DFT results

Crystal & Space group & System & Theory & Remark & Result & measured \\
\hline
GaAl6As5Bi2 & R3m, #160 & - & GGA-PBEsol & - & bulk modulus K 59 GPa & - \\
ordered K0.5Rb0.5NaSe & P4mm, #99 & - & rSCAN & doubtful: it includes the strain energy of another functional's geometry & E_form -1.3 eV per atom & - \\
Sr2Ag2SiGe & P4mm & - & r2SCAN meta-GGA & - & near-Fermi-level density of states (DOS, window half-width ≈ 0.2 eV) 0.543 states/eV per atom; ωp ∥ c 1.678 eV & - \\
LuTi2AlGa3 & Fmm2, #42 & - & HSE06 hybrid DFT & - & calculated bandgap energy 0.0 eV & - \\
copper aluminium ditelluride & Pm, #6 & - & r2SCAN+D3(BJ) & - & calculated bandgap energy 1.1 eV & CuAlTe2 (I-42d): band gap = 2.06 eV \\
LiTlGeF6 & P312 & - & GGA-PBEsol & - & static k value 8 & - \\
V4NiGa & Cmmm, #65 & - & MACE-MPA-0 (machine-learned potential) & - & average volume per atom 13 Å^3/atom & - \\
Ni3PtN & Pm-3m, #221 & - & MACE-MPA-0 (machine-learned potential) & - & E_form 0.0 eV per atom & - \\
SrIrNiZn & R3m, #160 & - & GGA-PBEsol & - & average volume per atom 20 Å^3/atom & - \\
Rh & P63/mmc & +1% biaxial strain in the (0001) plane & GGA-PBEsol & - & average volume per atom 14 Å^3/atom & unstrained Rh (Fm-3m): volume = 13.75 Å³/atom (diffraction) \\
KGaSiS4 & I-4, #82 & - & r2SCAN meta-GGA & - & mh* (harmonic average over directions) 1.756 mₑ & - \\
Sr3Ca3SiS8 & R-3m, #166 & - & r2SCAN+rVV10 & - & E_form -2.1 eV per atom & - \\
BaAg2SnS2Se2 & C2, #5 & (001)-plane biaxial strain: +1% & PET-OMat-S+D3(BJ) (machine-learned potential) & - & average volume per atom 26 Å^3/atom & - \\
CaZn2SSe2 & I-4m2 & - & PET-OMAD-S (machine-learned potential) & - & E_form -1.0 eV per atom & - \\
Li2NbSbO6 & R-3, #148 & - & r2SCAN meta-GGA & - & average volume per atom 10 Å^3/atom & - \\
zinc-blende BeS & F-43m & +3% biaxial strain in the (001) plane, other dimensions held & HSE06 hybrid DFT & - & calculated bandgap energy 4.0 eV & unstrained BeS (F-43m): band gap = 5.5 eV \\